DFT results

r2SCAN run on calcite CaCO3 (space group R-3c), +0.75% biaxial strain in the (10-10) plane (remark: without LO-TO splitting) finished: top zone-centre optical mode = 1441 cm⁻¹ [experimental value: CaCO3 (calcite, R-3c): highest zone-centre phonon 1440 cm⁻¹ (powder, film, micro-Raman)]
PBEsol run on MoSbF6 (space group R-3) (remark: without LO-TO splitting) finished: top zone-centre optical mode = 540 cm⁻¹